DFT results

skutterudite RhSb3 by BEEF-vdW -> E_form -0.3 eV per atom [measured: formation enthalpy = -135.2 kJ/mol (powder, high-temperature direct synthesis calorimetry)]
tetragonal Na3PS4 by HSE -> calculated band-gap energy 3.4 eV [measured: band gap = 4.05 eV (powder, UV-vis diffuse reflectance)]
AsSeI (P21/c, monoclinic) by MS2 -> E_form -0.2 eV per atom
MgSiO3 ilmenite by AM05 -> calculated band-gap energy 6.1 eV [measured: MgSiO3 (enstatite, Pbca): band gap = 8.8 eV (300 K, normal-incidence specular reflectance)]
SrGa2S4 (Fddd, orthorhombic) by r²SCAN -> binding energy per atom relative to free atoms 4.12 eV per atom
cubic BaF2 (Fm-3m, cubic) by LAK (remark: without LO-TO splitting) -> maximum zone-center phonon frequency (no LO-TO splitting) 250 1/cm [measured: highest zone-centre phonon = 240.9 cm⁻¹ (fluorite, single crystal, 300 K, Raman spectroscopy)]
Aurivillius-phase SrBi2Nb2O9 (Cmc21, orthorhombic) by HSE -> calculated band-gap energy 3.8 eV [measured: band gap = 3.43 eV (powder, UV-visible absorption edge)]
B1 RbF by r2SCAN0 -> highest Γ-point phonon frequency including LO-TO splitting 278 1/cm, ωLO(Γ) 278 1/cm [measured: zone-centre LO phonon = 286 cm⁻¹ (NaCl structure, 80 K, inelastic neutron scattering)]
gamma-Ge3N4 (Fd-3m) by r2SCAN+rVV10 -> atomic volume 10 Å^3/atom
TmNi2B2C (I4/mmm) by optB86b-vdW -> longitudinal sound speed 5.96 km s⁻¹, transverse sound velocity vt 3.02 km s⁻¹, TD 453 K [measured: TmNi2B2C (phase not stated): Debye temperature = 320 K (1.5 to 400 K, calorimetric, specific heat)]
Heusler Ru2TiSn (Fm-3m, cubic) by r²SCAN -> E_form -0.6 eV per atom
garnet-type Co3Al2Si3O12 by rev-vdW-DF2 -> elastic modulus C33 295 GPa, elastic modulus C44 84.7 GPa, elastic modulus C66 84.7 GPa
stannite-type Cu2CoSnS4 by HSE06+D3 (remark: D3 may have made this false) -> local spin moment on Co 2.47 μB
triclinic TlSbS2 by GGA-PBE -> unit-cell parameter a 6.339 Å, b-axis length 6.974 Å, unit-cell parameter c 11.953 Å, interaxial angle alpha 104.71 °, β 96.53 °, angle between the a and b axes 109.10 ° [measured: a = 6.123, b = 6.293, c = 11.838 Å (on the paper's own axes)]
BaSO4 (Pnma, orthorhombic) by LAK -> E_form -2.5 eV per atom [measured: formation enthalpy = -1473.2 kJ/mol (baryte)]
B2 ZrRu by vdW-DF3-opt2 -> net spin moment 0.0 μB per atom
HfGeO4 (I41/a) by GGA-PBE -> atomic volume 11 Å^3/atom [measured: volume = 10.34 Å³/atom (diffraction)]
β-GaS (P63/mmc), on the r2SCAN+rVV10 structure by r2SCAN+rVV10 with independent particles and HSE06's gap, at long wavelengths -> refr. index 2.48, refractive index anisotropy (Δn) 0.0485 [measured: refractive index = 2.715 (at 633 nm)]
Tm2ZnS4 (Pnma) by GGA-PBE -> unit-cell parameter a 13.394 Å, b-axis length 7.799 Å, unit-cell parameter c 6.292 Å [measured: a = 13.308, b = 7.769, c = 6.285 Å (diffraction, on the paper's own axes)]
sulvanite Cu3VS4 (P-43m, cubic) by GGA-PBEsol -> E_form -0.6 eV per atom
alpha-NiS (P63/mmc) by HSE06+D3 (remark: D3 may have made this false) -> unit-cell parameter a 3.437 Å, unit-cell parameter c 5.474 Å [measured: a = 3.439, c = 5.348 Å (NiAs type, form stable above 485 C)]
cubic Laves phase LaPt2 by rVV10 -> unit-cell parameter a 7.952 Å [measured: a = 7.755 Å (diffraction)]
famatinite-type Cu3SbSe4 by r²SCAN -> unit-cell parameter a 5.664 Å, unit-cell parameter c 11.286 Å [measured: a = 5.654, c = 11.256 Å (298 K)]
GaSb, structure from r2SCAN with the rVV10 vdW correction by r2SCAN+rVV10 with independent particles and r2SCAN+rVV10's gap -> ion-clamped dielectric constant 15.4 [measured: electronic permittivity = 14 (zincblende, 300 K, square of refractive index)]